[r2SCAN+rVV10 and r2SCAN] AgGaSnTe4 in I-4: wavenumber ν̃ of the most intense IR line = 205 1/cm, infrared intensity IIR of the strongest IR-active phonon = 235 km/mol, infrared intensity sum = 788 km/mol, ωLO,max = 212 1/cm
[DFT-r2SCAN] Sr2Nb2O7 in C2/m (remark: without LO-TO splitting): highest optical phonon frequency at Γ = 868 1/cm [experimental value: Sr2Nb2O7 (Cmc21): highest zone-centre phonon 864.9 cm⁻¹ (300 K, Raman scattering)]